Calculated properties

Compound, Symmetry, Case, Theory, Remark, Result, experiment
GeSi2P4, I-42m, -, r²SCAN+rVV10, -, volume 19.3 Å3/atom, -
B24C3O2, #8, -, HSE06 hybrid DFT, -, calculated bandgap 3.42 eV, -
Cs3Eu2Cl9, #164, (10-13) facet, r²SCAN+rVV10, -, surface energy 0.23 J m⁻², -
Cr2SiO4, #70, -, r2SCAN meta-GGA, -, volume 10.9 Å3/atom, volume = 10.89 Å³/atom (diffraction)
MgFeGa, #129, -, r2SCAN meta-GGA, -, mass density 5.19 g/cm³; energy relative to competing phases 85 meV per atom; crystal binding energy relative to isolated atoms 3.13 eV per atom; N(E_F) 0.40 per eV per atom, -
NaMg2Cr2F14, C2/m, -, r²SCAN+U, the magnetic order is undecided, magnetic moment per atom 0.16 Bohr magnetons per atom, -
GaSiBO5, #62, -, r2SCAN meta-GGA, -, mass density 4.14 g/cm³; energy relative to competing phases 92 meV per atom; crystal binding energy relative to isolated atoms 5.99 eV per atom, -
TiMo2Te4, #12, "double counting: fixed, bands: r2scan, kelvin: 600", r²SCAN+DMFT at 600 K with a fixed double counting, -, relative DMFT spectral weight of the magnetic ions at the poorer gap edge (taken as 0 for no gap or a gap set by a wide band) 0.00 %, -
LaScC2, #14, -, r²SCAN+rVV10, -, volume 17.3 Å3/atom, -
B14Se5, Cmcm, -, the RPA on the volume (on r²SCAN's orbitals), -, equilibrium volume V_0 within the random phase approximation (RPA) 12.87 Å3/atom, -
Ca3YAlSb4, #1, ISPIN = 1, r2SCAN meta-GGA, -, mass density 4.38 g/cm³; crystal binding energy relative to isolated atoms 3.75 eV per atom, -
LaYH4, P4/mmm, -, r2SCAN meta-GGA, the crystal is unstable, ΔE for H2 release 2.14 eV per molecule, -
In3Ti2S8, Imm2, (110) surface, r2SCAN meta-GGA, -, E_vac − E_VBM 5.32 eV, -
Mg3B2N4, #166, -, r2SCAN meta-GGA, -, ΔE_f -0.98 eV per atom, -
YInW2N6, #14, -, r2SCAN meta-GGA, -, volume 14.4 Å3/atom, -
BiFeSiO5, C2/c, (100) surface, r2SCAN meta-GGA, -, E_vac − E_VBM 6.12 eV, -